{"compound": "Ni3Al", "space_group": "Fm-3m, No. 225", "method": "AM05", "average volume per atom [Å³/atom]": 11}
{"compound": "SnSiS4", "space_group": "I-4", "system": "on the lattice of GeSiS4", "method": "HSE", "calculated direct gap Eg,dir [eV]": 3.330}
{"compound": "AlInSi2O7", "space_group": "C2, No. 5", "method": "r²SCAN", "calculated Eg [eV]": 4.3}
{"compound": "zincblende BP", "space_group": "F-43m, No. 216", "method": "r2SCAN+D3(BJ)-ATM", "average volume per atom [Å³/atom]": 12, "measured": "volume 11.68 Å³/atom (diffraction)"}
{"compound": "La2InGe", "space_group": "P4/mmm, No. 123", "method": "GGA-PBEsol", "remark": "without LO-TO splitting", "highest Γ-point phonon frequency [cm-1]": 156}
{"compound": "cubic HgF2", "method": "LDA", "average volume per atom [Å³/atom]": 14, "measured": "volume 14.17 Å³/atom (diffraction)"}
{"compound": "B2PSb", "space_group": "R3m, No. 160", "method": "r²SCAN", "unit-cell parameter a [Å]": 3.469, "c [Å]": 17.08, "theoretical density [g/cm3]": 4.880, "mean nearest-neighbour (NN) spacing [Å]": 2.033, "shortest bond length from B to its first coordination sphere [Å]": 1.929, "longest B–neighbour distance in the first coordination sphere [Å]": 2.293}
{"compound": "W2Nb2GeSi7", "space_group": "P4mm, No. 99", "method": "GGA-PBEsol", "ρ(300 K) [μΩ·cm]": 17}